Crystal, Symmetry, Case, experiment, Functional, Remark, Result
RuCo, R-3m, -, -, DFT-PBEsol, not the ground state, density of states within about 0.2 eV of the Fermi energy 1.394 states/eV per atom; Fermi velocity averaged over the Fermi surface 4.039 10⁵ m/s; spin polarization near EF 2.75 %; highest spin moment of any atom 0.617 μB
MnP-type NiSi, -, -, -, DFT-PBEsol, -, density of states within about 0.2 eV of the Fermi energy 0.263 states/eV per atom
TiTaRuAl, P4mm, -, -, SCAN, -, density of states within about 0.2 eV of the Fermi energy 1.068 states/eV per atom; Fermi velocity averaged over the Fermi surface 2.660 10⁵ m/s
Sn2SSe3, P3m1, -, -, DFT (LDA), -, density of states within about 0.2 eV of the Fermi energy 0.430 states/eV per atom
BeCu2SiC2, P-6m2, -, -, DFT (LDA), -, density of states within about 0.2 eV of the Fermi energy 0.225 states/eV per atom
YHg, Pm-3m, "(001) biaxial strain, ε = +2%", -, DFT (r2SCAN), -, density of states within about 0.2 eV of the Fermi energy 0.759 states/eV per atom; Fermi velocity averaged over the Fermi surface 4.794 10⁵ m/s; strain energy 6.110 meV atom⁻¹; ⟨σ∥⟩ (tension positive) 1.827 GPa
VC, Fm-3m, using the TaC cell parameters, -, DFT (LDA), -, density of states within about 0.2 eV of the Fermi energy 0.801 states/eV per atom; Fermi velocity averaged over the Fermi surface 3.558 10⁵ m/s; highest spin moment of any atom 0.000 μB
TiMoN2, P4/mmm, using the TiNbN2 cell parameters, -, LAK, -, density of states within about 0.2 eV of the Fermi energy 0.608 states/eV per atom
CoNi2Si6, Immm, at 5 GPa, -, DFT (r2SCAN), -, density of states within about 0.2 eV of the Fermi energy 0.117 states/eV per atom
Ti2AlSn, P63/mmc, -, -, DFT-PBE, -, density of states within about 0.2 eV of the Fermi energy 0.885 states/eV per atom
Ag2Bi2PNCl2, R3m, at 1.5 GPa, -, rVV10, -, density of states within about 0.2 eV of the Fermi energy 0.392 states/eV per atom
Bi3Sb2Te5, R-3m, at 3 GPa, -, DFT-PBEsol, -, density of states within about 0.2 eV of the Fermi energy 0.518 states/eV per atom
RuNi, P4/mmm, "uniaxial strain ∥ [100]: +3%, transverse dimensions constant", -, DFT-PBEsol, -, "density of states within about 0.2 eV of the Fermi energy 1.404 states/eV per atom; Fermi velocity averaged over the Fermi surface 3.654 10⁵ m/s; strain energy 13.05 meV atom⁻¹; σ (uniaxial, tension positive) 11.25 GPa"
SrHg2As2, I4/mmm, -, -, DFT (LDA), -, density of states within about 0.2 eV of the Fermi energy 0.394 states/eV per atom
Ga2Cu, P4/mmm, using the Al2Cu cell parameters, -, DFT-PBE, -, density of states within about 0.2 eV of the Fermi energy 0.336 states/eV per atom; Fermi velocity averaged over the Fermi surface 10.83 10⁵ m/s
TiSSe, P3m1, -, -, optB88-vdW, -, density of states within about 0.2 eV of the Fermi energy 0.213 states/eV per atom; Fermi velocity averaged over the Fermi surface 3.305 10⁵ m/s
Hf2Se3Te, P3m1, using the Pt2Se3Te cell parameters, -, DFT (LDA), -, density of states within about 0.2 eV of the Fermi energy 0.256 states/eV per atom
Be5Zn, P6/mmm, using the Be5Sc cell parameters, -, RPBE, -, density of states within about 0.2 eV of the Fermi energy 0.220 states/eV per atom
PdAuAg2, Pmm2, -, -, DFT-PBE, "doubtful: the k-mesh, or the interpolation on it, may be too coarse", density of states within about 0.2 eV of the Fermi energy 0.312 states/eV per atom; Fermi velocity averaged over the Fermi surface 9.089 10⁵ m/s
AuGaOTe, R3m, at 2 GPa, -, PBE+D4, -, density of states within about 0.2 eV of the Fermi energy 0.262 states/eV per atom
Bi2MnFeO6, R3, -, -, DFT-PBEsol, -, density of states within about 0.2 eV of the Fermi energy 0.386 states/eV per atom; spin polarization near EF -100 %; highest spin moment of any atom 3.481 μB
CoPdSi2, P21, "uniaxial strain ∥ [100]: +2.4%, transverse dimensions constant", -, PW91, -, density of states within about 0.2 eV of the Fermi energy 0.435 states/eV per atom
R-phase BiFeO3, -, -1% axial strain in the [11-20] direction, "unstrained BiFeO3 (rhombohedrally distorted perovskite, R3c): ordered moment = 4.11 μB (single crystal, for Fe)", DFT-PBE, not the ground state, "density of states within about 0.2 eV of the Fermi energy 0.603 states/eV per atom; spin polarization near EF -56.17 %; highest spin moment of any atom 3.340 μB; strain energy 0.530 meV atom⁻¹; σ (uniaxial, tension positive) -1.107 GPa"
Ti3Hg, Pm-3n, on the lattice of Ti3Ir, -, DFT (r2SCAN), -, density of states within about 0.2 eV of the Fermi energy 0.698 states/eV per atom
LiTi3S6, P-3m1, -, -, DFT (LDA), -, density of states within about 0.2 eV of the Fermi energy 0.359 states/eV per atom
ZrMoS4, P-6m2, +3% biaxial strain in the (0001) plane, -, AM05, doubtful, density of states within about 0.2 eV of the Fermi energy 0.198 states/eV per atom
IrNiSi2, Pmn21, -, -, DFT-PBEsol, -, density of states within about 0.2 eV of the Fermi energy 0.174 states/eV per atom
RuIr, P-6m2, "(0001) biaxial strain, ε = -3.6%", -, TPSS, -, density of states within about 0.2 eV of the Fermi energy 0.985 states/eV per atom; Fermi velocity averaged over the Fermi surface 5.493 10⁵ m/s
Ni4AuCuSn2, R-3m, -0.75% axial strain in the [11-20] direction, -, DFT-PBE, -, density of states within about 0.2 eV of the Fermi energy 0.494 states/eV per atom
ZrVSi2, Pmmm, -, -, DFT-PBEsol, -, density of states within about 0.2 eV of the Fermi energy 0.736 states/eV per atom; Fermi velocity averaged over the Fermi surface 3.785 10⁵ m/s
Ru3Pt, Pm-3m, -, -, DFT-PBE, -, density of states within about 0.2 eV of the Fermi energy 1.055 states/eV per atom; Fermi velocity averaged over the Fermi surface 5.825 10⁵ m/s; Hill-averaged shear modulus GH 188.7 GPa; Young's modulus (Voigt–Reuss–Hill average) 467.7 GPa; elastic constant C11 489.3 GPa; elastic constant C12 203.4 GPa
Hf2Nb2CN3, I4/mmm, at 10 GPa, -, SCAN, -, density of states within about 0.2 eV of the Fermi energy 0.341 states/eV per atom